Computed values

[PET-OMAD-S (machine-learned potential)] ordered Sn₀.₅Si₂.₅Ge₂C [Pm], -1% biaxial strain in the (001) plane: cell volume per atom = 17.3 Å³/atom
[PBE+U] Li₂CoCr₃O₈ [P1̄]: cell volume per atom = 10.1 Å³/atom
[DFT (PBEsol)] PbZrO₃ [Amm2], -1% biaxial strain in the (010) plane: cell volume per atom = 14.3 Å³/atom; vs measured: unstrained PbZrO3 (Amm2): volume = 14.36 Å³/atom (diffraction)
[DFT (PBEsol)] La2AuGe3Si3 [Amm2], at 2 GPa: cell volume per atom = 20.5 Å³/atom
[DFT (PBEsol)] Ga₄NPSb₂ [R3m]: cell volume per atom = 21.8 Å³/atom
[PBE+D3(BJ)] NbWMo₂S₈ [Pmm2], at 6 GPa: cell volume per atom = 16.2 Å³/atom
[DFT (PBE)] KLaZr₂O₆ [I4̄2m], -0.8% biaxial strain in the (001) plane: cell volume per atom = 14.0 Å³/atom
[r2SCAN+rVV10] GeSSe [P3m1], +1% uniaxial strain along [1-100]: cell volume per atom = 21.5 Å³/atom
[DFT (PBEsol)] CSi₅ [P3m1]: cell volume per atom = 16.6 Å³/atom
[GFN1-xTB (tight binding)] rutile TiO₂ [P4₂/mnm], +3% biaxial strain in the (001) plane: cell volume per atom = 9.7 Å³/atom; vs measured: unstrained TiO2 (P42/mnm): volume = 10.41 Å³/atom (diffraction)
[PET-OMat-S (machine-learned potential)] ZrS₂ [P4₂/nmc]: cell volume per atom = 21.0 Å³/atom
[SevenNet-0 (machine-learned potential)] Fe₂PtNi [Pmmm]: cell volume per atom = 12.3 Å³/atom
[PET-MAD-S 1.6 (machine-learned potential)] PdNiSi₂ [P4mm], at 1.5 GPa: cell volume per atom = 12.7 Å³/atom
[PET-MAD-S 1.6+D3(BJ) (machine-learned potential)] ordered AlTa₀.₅Nb₀.₅O₄ [Cm], -3% biaxial strain in the (001) plane: cell volume per atom = 11.6 Å³/atom
[vdW-DF-cx] ordered Sn₀.₂Si₀.₃Ge₀.₅ [Imm2], -1.5% uniaxial strain along [010]: cell volume per atom = 24.2 Å³/atom
[DFT (PBE)] Pb2SO5 [C2/m], +2% biaxial strain in the (001) plane: cell volume per atom = 17.0 Å³/atom; vs measured: unstrained Pb2SO5 (C2/m): volume = 15.61 Å³/atom (diffraction)